Computed values

Calculations on double perovskite Sr2TiMoO6 in No. 225 with PET-OMat-S (machine-learned potential) yield a volume per atom of 12.8 Å³/atom.
With B3PW91, we obtain for wurtzite mercury telluride in No. 186 (remark: doubtful: the run may have ended in a false, metastable or unconverged electronic or spin state) a calculated band-gap energy of 0.00 eV. Experimentally, HgTe (F-43m) has a band gap of 0 eV (a semimetal, at an unstated temperature).
Calculations on monoclinic Mg2Co10As3P in No. 5 with r²SCAN (remark: doubtful: it relaxed to a cell whose proportions differ from the given one's by over 8%) yield an E_f of -0.09 eV atom⁻¹.
Calculations on Ni2AuZn in P4/mmm (at 5 GPa) with LDA (VWN) yield a density of electronic states g(E) within roughly 0.2 eV on either side of the Fermi level of 1.115 states/eV per atom, a mean Fermi speed of 2.525 10⁵ m/s and a largest local magnetic moment (spin contribution) of 0.000 μ_B.
Calculations on rhombohedral RbTaCl6 in No. 166 with HSE06 yield an E_f of -1.65 eV atom⁻¹. In the lab, RbTaCl6 (phase not stated) shows a formation enthalpy of -1363.9 kJ/mol (single crystal, 298 K).
Calculations on Zn7S2Se2Te3 in R3m with PET-OMat-S+D3(BJ) (machine-learned potential) yield a lowest ω_opt(Γ) (< 0 if imaginary) of 24.28 cm^-1.
With PET-OMat-S (machine-learned potential), we obtain for hexagonal TiPtSi in No. 186 an E_f of -0.91 eV atom⁻¹.
Calculations on tetragonal Ag2CoSnS4 in No. 82 with optB88-vdW (remark: doubtful: it includes the strain energy of another functional's geometry) yield an E_f of -0.34 eV atom⁻¹.
With PBEsol, we obtain for orthorhombic FeCo3 in No. 59 a length of lattice vector a of 3.950 Å, a unit-cell parameter b of 4.883 Å, a c-axis lattice parameter of 8.508 Å, a D_calc of 9.416 g/cm3, a ⟨d_NN⟩ of 2.423 Å and a min. Co–1NN distance of 2.422 Å.
Calculations on monoclinic CsK2Cr3Te6 in No. 12 (NSP calculation) with PBEsol yield an energy referenced to the state obtained from a ferromagnetic (FM) initial guess of 994.2 meV per Cr atom.
With HSE06+D3, we obtain for hexagonal molybdenum diselenide in No. 187 a length of lattice vector a of 3.262 Å, a c-axis lattice parameter of 20.23 Å, a D_calc of 6.781 g/cm3, a ⟨d_NN⟩ of 2.506 Å, a min. Mo–1NN distance of 2.506 Å and a first-shell Mo bond distance (max.) of 2.506 Å. Measurements on MoSe2 (P63/mmc) find a density of 6.9 g/cm³.
With SevenNet-0 (machine-learned potential), we obtain for Co4Sb4SeS3 in R3 a bulk elastic modulus of 105 GPa.
With r²SCAN+rVV10, we obtain for W in Fd-3m a density of electronic states g(E) within roughly 0.2 eV on either side of the Fermi level of 1.377 states/eV per atom.
With r²SCAN+D4, we obtain for C4O2Se4 in P21/c (-0.75% biaxial strain in the (010) plane) a m_e* of 2.42 m_e.
Calculations on rhombohedral Al5N2PAs2 in No. 160 with r²SCAN yield a D_calc of 3.365 g/cm3, a ⟨d_NN⟩ of 2.129 Å, a length of lattice vector a of 3.614 Å, a c-axis lattice parameter of 44.99 Å and an average first-shell bond length around the Al site of 2.241 Å.
With PBEsol, we obtain for tetragonal Cu3Fe7Ni2Pd2 in No. 99 a net spin moment of 1.48 μB per atom.
With PBEsol, we obtain for tetragonal CsRbReO4 in No. 82 a m_e* of 1.94 m_e.
Calculations on CsMg4SbBi2 in P4/mmm with LDA yield a bulk elastic modulus of 29 GPa.
Calculations on rhombohedral Y2IrCo3 in No. 166 with r²SCAN yield a net spin moment of 0.66 μB per atom.
With PBEsol, we obtain for trigonal Sr3HfTiMnO9 in No. 156 (at the lattice parameters of Ba3HfTiMnO9) a largest local magnetic moment (spin contribution) of 2.675 μ_B.
Calculations on cubic MnAg3 in No. 221 with BLYP (remark: not the ground state) yield a lowest ω_opt(Γ) (< 0 if imaginary) of 83.03 cm^-1.
Calculations on Fe2PdNi6 in C2/m with PBEsol yield a volume per atom of 11.1 Å³/atom.
With r²SCAN+rVV10, we obtain for tetragonal Ti3Ni4 in No. 139 an E_f of -0.32 eV atom⁻¹.
With HSE06, we obtain for RaZn2P2 in P-3m1 (on the lattice of RaCd2P2) a calculated band-gap energy of 0.92 eV.